{"formula": "Sn7Ti3O20", "sg": "Cmmm, orthorhombic", "xc": "hybrid DFT (HSE06)", "calculated direct band gap [eV]": 3.70, "calculated electronic band gap Eg with SOC included [eV]": 3.70}
{"formula": "Sr2SiS4", "sg": "P21/m, monoclinic", "xc": "DFT (r2SCAN)", "calculated direct band gap [eV]": 3.57, "experimental value": "band gap = 4.35 eV (monoclinic P21/m, powder, diffuse reflectance)"}
{"formula": "Ta2ThO7", "sg": "C2/m, monoclinic", "case": "(100) face", "xc": "DFT (r2SCAN)", "surface energy γ [J/m²]": 0.94}
{"formula": "Ag2HgSiSe2S2", "sg": "Pmn21", "case": "(120) surface", "xc": "r2SCAN+rVV10", "surface energy γ [J/m²]": 0.32}
{"formula": "SrBON", "sg": "R-3c, rhombohedral", "xc": "DFT (r2SCAN)", "optical dielectric constant": 3.58, "lowest Γ-point optical vibrational wavenumber [cm-1]": 10, "maximum phonon frequency ω_max at Γ (with NAC) [cm-1]": 1390, "mean infrared-active phonon frequency [cm-1]": 10}
{"formula": "Ta3ZrC4", "sg": "Cmmm, orthorhombic", "xc": "DFT (r2SCAN)", "enthalpy of formation [eV atom⁻¹]": -0.79}
{"formula": "Y3InC", "sg": "Pm-3m", "xc": "DFT (r2SCAN)", "root-mean-square Fermi speed ⟨v_F²⟩^(1/2) [10⁵ m/s]": 2.73, "ωp (E ∥ a) [eV]": 0.72, "ωp,b [eV]": 0.72, "ωp (E ∥ c) [eV]": 0.72}
{"formula": "Ga2MgH2F6", "sg": "P-3m1, trigonal", "xc": "r2SCAN+rVV10", "total magnetic moment per atom [μ_B/atom]": 0.00}
{"formula": "GaZnAgS3", "sg": "I-42d, tetragonal", "case": "temperature: 300", "xc": "Boltzmann equation in r2SCAN", "mean phonon Γ/ω at room temperature (r2SCAN BTE) [%]": 2.08, "relative coherence contribution to the lattice thermal conductivity at room temperature (BTE, r2SCAN) [%]": 9.60}
{"formula": "chalcopyrite copper gallium telluride", "case": "(101) face", "xc": "r2SCAN+rVV10", "surface energy γ [J/m²]": 0.57}
{"formula": "InAsSe", "sg": "C2/m, monoclinic", "xc": "HSE06 with spin-orbit coupling", "HSE06+SOC band gap [eV]": 0.00, "E_inv (HSE06, negative for inverted bands) [eV]": 0.77, "HSE06 topological band gap [eV]": 0.00}
{"formula": "Mg2ScCr3S8", "sg": "R-3m", "xc": "DFT (r2SCAN)", "shear modulus μ [GPa]": 33, "E-modulus [GPa]": 87}
{"formula": "GaSiO3", "sg": "C2/c, monoclinic", "xc": "DFT (r2SCAN)", "mass per unit volume [g/cm³]": 4.33, "E_coh [eV atom⁻¹]": 5.53}
{"formula": "SnSb4O12", "sg": "Pbcn", "xc": "DFT (r2SCAN)", "shear modulus μ [GPa]": 24, "E-modulus [GPa]": 58}
{"formula": "SnMgCu2Te4", "sg": "I-42m, tetragonal", "case": "temperature: 300, mass of: Te, mass: 32.0", "xc": "Boltzmann equation in r2SCAN, with Te's mass set to 32", "orientation-averaged phonon thermal conductivity at room temperature from the Boltzmann transport equation using r²SCAN and a modified mass for one element [W/m·K]": 6.90, "r2SCAN Boltzmann-transport lattice thermal conductivity κl along the best-conducting direction at room temperature after mass substitution on one element [W/m·K]": 7.23, "lowest directional κL at room temperature (r2SCAN, phonon BTE, mass of one element altered) [W/m·K]": 6.26, "κ_lat anisotropy ratio (max/min) at room temperature from the r2SCAN phonon BTE with mass substitution on a single element": 1.15, "direction-averaged κL at room temperature without isotope scattering (r2SCAN phonon BTE, modified atomic mass for one element) [W/m·K]": 7.07, "mean phonon Γ/ω at room temperature (r2SCAN BTE, atomic mass of one species altered) [%]": 1.83}
{"formula": "AlMg2AgS4", "sg": "I-42m, tetragonal", "xc": "hybrid DFT (HSE06)", "calculated band gap Eg [eV]": 3.58}